DFT results

* Ta8Si3C (space group P422): hybrid DFT (HSE06) atomic volume 15.2 Å^3/atom
* Y2PdSi (space group Amm2): DFT (r2SCAN) atomic volume 22.5 Å^3/atom
* Ti3Cu (space group I4/mmm): TPSS atomic volume 15.2 Å^3/atom; vs experimental value: Ti3Cu (P4/mmm): volume 15.53 Å³/atom (diffraction)
* CeNiAs (space group P6_3/mmc): SevenNet-0 (machine-learned potential) atomic volume 19.4 Å^3/atom
* Cd2SnPbSb4 (space group I-4): DFT (r2SCAN) atomic volume 35.8 Å^3/atom
* Ca2Cu3Sn (space group R-3m): DFT (r2SCAN) atomic volume 19.2 Å^3/atom
* In2AlNP2 (space group I-4m2): DFT (r2SCAN) atomic volume 20.3 Å^3/atom
* MoPt2Au2 (space group P-3m1): DFT (PBEsol) atomic volume 15.9 Å^3/atom